Computed values

WC run on MnFeNi2 [P4/mmm] finished: density of states within about 0.2 eV of the Fermi energy = 1.258 states/eV per atom, Fermi-surface average of v_F = 2.589 10⁵ m/s, spin polarisation near the Fermi level = 20.16 %, maximum local spin moment = 2.601 μ_B
DFT-PBEsol run on LiTaO3 [R-3c], +3% biaxial strain in the (0001) plane finished: directional harmonic mean hole mass ⟨1/m_h*⟩⁻¹ = 1.904 m₀, average of the two in-plane principal stresses (tension taken as positive) = 7.366 GPa
DFT (LDA) run on SrMgS₂ [P4/mmm] finished: cell volume per atom = 22.3 Å3/atom
TASK run on Sn₃Zn₅Se₇Te [Pm] finished: electron band mass = 0.56 m₀
GW (G0W0 from PBEsol) run on anatase-type ZrO₂, on the lattice of SnO2 finished: calculated bandgap energy = 5.62 eV [experiment: ZrO2 (phase not stated): band gap 5.8 eV (gate oxide)]
LAK run on NaLiMn₂S₄ [Pm] finished: density of states within about 0.2 eV of the Fermi energy = 0.530 states/eV per atom, spin polarisation near the Fermi level = 100 %, maximum local spin moment = 4.021 μ_B
DFT-PBE run on Pb2SnTiO6 [Pmm2] finished: cell volume per atom = 14.9 Å3/atom
rev-vdW-DF2 run on MoO2Br2 [Cc] (remark: doubtful) finished: directional harmonic mean hole mass ⟨1/m_h*⟩⁻¹ = 1.392 m₀
DFT-PBEsol run on HfTa₂C₃ [Immm] finished: density of states within about 0.2 eV of the Fermi energy = 0.276 states/eV per atom
DFT-PBE run on Cr₃B₄ [Immm], +1% biaxial strain in the (001) plane finished: length of lattice vector a = 2.947 Å, b-axis length = 2.967 Å, c-axis length = 12.95 Å, calculated density = 5.842 g/cm³, average nearest-neighbour interatomic distance = 1.929 Å, shortest Cr–neighbor distance in the first coordination shell = 2.133 Å [experiment: Cr3B4 (Immm): a = 2.949, b = 2.992 Å (powder, X-ray diffraction, on the paper's own axes); unstrained Cr3B4 (D7b, orthorhombic, Immm): density 5.8 g/cm³ (calculated from the unit cell)]
PBE+U run on Li₂ScFeF₇ [Imma] finished: cell volume per atom = 13.2 Å3/atom
revPBE+D3(BJ) run on ZnGeN2 [P3m1] finished: cell volume per atom = 11.8 Å3/atom [experiment: ZnGeN2 (Pna21): volume 11.40 Å³/atom (diffraction)]
DFT (LDA) run on AlN [P63/mmc] finished: electron band mass = 0.29 m₀
DFT-r2SCAN run on Sn₄Si₄C₅Ge₃ [Pm], -1.5% biaxial strain in the (100) plane finished: length of lattice vector a = 6.423 Å, b-axis length = 3.479 Å, c-axis length = 11.90 Å, calculated density = 5.399 g/cm³, average nearest-neighbour interatomic distance = 2.065 Å, shortest Si–neighbor distance in the first coordination shell = 1.875 Å
DFT (LDA) run on Cs₄PbSnSe₆ [Cm], +2% biaxial strain in the (001) plane finished: E(ε) − E(0) = 2.506 meV/atom, average of the two in-plane principal stresses (tension taken as positive) = 0.515 GPa
DFT-PBEsol run on Ni₄N [P-43m], on the lattice of Mn4N finished: calculated bandgap energy = 0.00 eV